Calculations on BeTe [P42/mnm] (+1% uniaxial strain along [110]) with GFN1-xTB (tight binding) yield a volume of 22.7 Å3/atom.

Calculations on SrAu₂Te₂ [No. 139] with PBEsol yield a volume of 25.9 Å3/atom.

Calculations on TiV2MoS6 [R3] with PBEsol yield a volume of 15.8 Å3/atom.

With PBEsol, we obtain for Rh2O3(II)-type In₂O₃ a volume of 12.3 Å3/atom. When In2O3 (R-3c) is measured, the volume is 12.61 Å³/atom (diffraction).

Calculations on TiNbRu₃Ga [No. 38] (-3% uniaxial strain parallel to [001]) with PBEsol yield a volume of 14.2 Å3/atom.

Calculations on RuPt2Al4 [R-3m] (+1% uniaxial strain along [0001]) with r2SCAN yield a volume of 15.1 Å3/atom.

Calculations on Zr₂ZnGe [No. 123] with MACE-MPA-0 (machine-learned potential) yield a volume of 18.6 Å3/atom.

Calculations on PdCd3 [Fmmm] with HSE06 yield a volume of 18.8 Å3/atom.

With TM, we obtain for Hf2ZrNbN4 [P-6m2] a volume of 11.4 Å3/atom.

Calculations on K₂CdGeTe₄ [No. 82] with r2SCAN yield a volume of 38.2 Å3/atom.

With r2SCAN, we obtain for Mg4ZnSe5 [R-3m] a volume of 20.2 Å3/atom.

With rigid-ion Morse (force field), we obtain for ZnSiO₃ [No. 161] a volume of 8.9 Å3/atom. Experiment gives ZnSiO3 (C2/c) a volume of 11.05 Å³/atom (diffraction).

Calculations on SrPt₂SiAl [No. 119] with HSE06 yield a volume of 19.3 Å3/atom.

Calculations on In₄Al₂PSb₅ [No. 156] with revTPSS yield a volume of 31.5 Å3/atom.

With r2SCAN, we obtain for Sr₂Ru₂NiIrAs₄ [No. 21] a volume of 19.7 Å3/atom.

With PBEsol, we obtain for PbSnSSe [No. 160] ((0001) in-plane biaxial strain of +2.4%) a volume of 26.5 Å3/atom.

With PBEsol, we obtain for Sc₃Zn₂Cd [No. 123] a volume of 19.0 Å3/atom.

Calculations on In4NAs2Bi [P3m1] with BEEF-vdW yield a volume of 28.9 Å3/atom.

With r2SCAN, we obtain for hexacelsian (BaAl₂Si₂O₈) [No. 147] a volume of 14.6 Å3/atom. In the lab, BaAl2Si2O8 (P21/c) shows a volume of 14.35 Å³/atom (diffraction).

Calculations on Pt2PdGa [P4/mmm] with HISS+SOC yield a volume of 14.6 Å3/atom.

With PET-MAD-S 1.6+D3(BJ) (machine-learned potential), we obtain for MgSe [No. 160] a volume of 25.9 Å3/atom.

Calculations on VCrIr3Co3 [P-6m2] with MACE-MPA-0 (machine-learned potential) yield a volume of 12.6 Å3/atom.

Calculations on Mg₂Cd₃ZnO₆ [No. 5] with PBEsol yield a volume of 16.9 Å3/atom.

Calculations on ordered Mg₀.₂Cd₀.₈O [No. 82] (-2.25% uniaxial strain parallel to [001]) with PBEsol yield a volume of 15.1 Å3/atom.

Calculations on KAgAlGaS₄ [No. 82] with r2SCAN yield a volume of 23.6 Å3/atom.

Calculations on BaCuZnAl [No. 160] with PBEsol yield a volume of 23.2 Å3/atom.

Calculations on Nb₄N₅ [No. 87] (-0.75% uniaxial strain parallel to [100]) with r2SCAN yield a volume of 11.2 Å3/atom. Experiment gives unstrained Nb4N5 (I4/m) a volume of 11.28 Å³/atom (diffraction).

Calculations on AlBN₂ [No. 115] (-4.5% uniaxial strain parallel to [100]) with r2SCAN yield a volume of 7.8 Å3/atom.

With HSE06, we obtain for ordered BSi₁.₅Ge₀.₅P [No. 5] a volume of 15.5 Å3/atom.

Calculations on KGaGe [P63/mmc] with r2SCAN yield a volume of 27.9 Å3/atom.

Calculations on RbTl2NbSe4 [I-42m] (at 1 GPa) with HSE06 yield a volume of 32.0 Å3/atom.

With LDA, we obtain for CdAs₂ [No. 98] (+0.8% uniaxial strain parallel to [001]) a volume of 23.9 Å3/atom.